- Pa₂N₃Cl in C2/m, No. 12: r2SCAN+rVV10 ΔHf -2.08 eV/atom
- platinum(II) sulfide in P4₂/m, No. 84: DFT-r2SCAN ΔHf -0.51 eV/atom; vs experiment: PtS (tetragonal, P42/mmc): formation enthalpy = -82 kJ/mol
- rock-salt yttrium arsenide in Fm3̄m, No. 225: DFT-r2SCAN ΔHf -1.82 eV/atom; vs experiment: formation enthalpy = -324 kJ/mol (298 K, thermochemical tables)
- PbₓSn₁₋ₓSe (x = 0.933) in Fm3̄m, No. 225, random mixed crystal: r2SCAN+rVV10 ΔHf -0.65 eV/atom
- NiIr₃O₆ in P2/m, No. 10: DFT-r2SCAN ΔHf -0.80 eV/atom
- strontium titanate in R3̄c, No. 167: DFT-r2SCAN ΔHf -3.45 eV/atom; vs experiment: SrTiO3 (cubic, Pm-3m): formation enthalpy = -1670.7 kJ/mol (298 K)
- Ca₂ZnGe₂O₇ in P4̄2₁m, No. 113: DFT-r2SCAN ΔHf -2.36 eV/atom
- GeₓSr₁₋ₓTe (x = 0.743) in Fm3̄m, No. 225, random mixed crystal: r2SCAN+rVV10 ΔHf -0.48 eV/atom
- strontium thiocyanate in C2/c, No. 15: DFT-r2SCAN ΔHf -0.56 eV/atom
- Y5Ge2Sn2 in Cmce, random alloy: DFT-r2SCAN (remark: The cell didn't keep the structure that is given, since it was strained by 5%, so its values are those of a distorted form) ΔHf -0.93 eV/atom
- C8H6Cl2HgN4 in P2/c: r2SCAN+rVV10 ΔHf -0.07 eV/atom
- Sn0.881Si0.119O2 in P42/mnm, random alloy: DFT-r2SCAN ΔHf -1.94 eV/atom
- NiₓCu₁₋ₓO (x = 0.875) in Fm3̄m, No. 225, random mixed crystal: r2SCAN+U ΔHf -1.15 eV/atom
- TiRh₄Zn₂Al in P4/mmm, No. 123: DFT-r2SCAN ΔHf -0.87 eV/atom
- Pb0.633Ru0.367Te in Fm-3m, random alloy: r2SCAN+rVV10 (remark: The cell didn't keep the structure that is given, since its atoms moved up to 1.8 Å from their sites, so its values are those of a distorted form) ΔHf -0.12 eV/atom
- Ta4AlC3 in P63/mmc: DFT-r2SCAN ΔHf -0.66 eV/atom
- Mn4SiO4(TeO3)Br2 in P21/m: r2SCAN+U+rVV10 ΔHf -1.97 eV/atom
- CaTe2O5 in P21/c: DFT-r2SCAN ΔHf -1.76 eV/atom
- HfₓZr₁₋ₓSe₃ (x = 0.75) in P2₁/m, No. 11, random mixed crystal: r2SCAN+rVV10 ΔHf -1.19 eV/atom
- BiSbI₆ in C2, No. 5: r2SCAN+rVV10 ΔHf -0.44 eV/atom
- Hf₂TiTe₆ in C2/m, No. 12: r2SCAN+rVV10 ΔHf -0.91 eV/atom
- Pd₂ZrTe₃ in P2₁/m, No. 11: r2SCAN+rVV10 ΔHf -0.67 eV/atom
- melilite-type Ba₂ZnGe₂O₇: DFT-r2SCAN ΔHf -2.38 eV/atom
- InₓGa₁₋ₓN (x = 0.883) in P6₃mc, No. 186, random mixed crystal: DFT-r2SCAN ΔHf -0.15 eV/atom
- scandium(III) selenide in Fddd, No. 70: DFT-r2SCAN ΔHf -1.97 eV/atom
- Tl₂Cu(SeO₄)₂·6H₂O in P2₁/c, No. 14: DFT-r2SCAN ΔHf -0.96 eV/atom
- In₃(PO₄)₂ in I4̄3d, No. 220: DFT-r2SCAN ΔHf -2.09 eV/atom
- ZnSnₓGe₁₋ₓP₂ (x = 0.875) in I4̄2d, No. 122, random mixed crystal: DFT-r2SCAN ΔHf -0.27 eV/atom
- TiₓHf₁₋ₓSi₂ (x = 0.75) in Cmcm, No. 63, random mixed crystal: DFT-r2SCAN ΔHf -0.54 eV/atom
- HgS0.119Te0.881 in P3221, random alloy: r2SCAN+rVV10 ΔHf -0.15 eV/atom
- β-zinc pyrophosphate in C2/m, No. 12: DFT-r2SCAN ΔHf -2.18 eV/atom; vs experiment: Zn2P2O7 (C2/c): formation enthalpy = -600 kcal/mol (single crystal, 298.15 K)
- C₄H₆CdN₈S₂ in P2₁/c, No. 14: r2SCAN+rVV10 ΔHf 0.04 eV/atom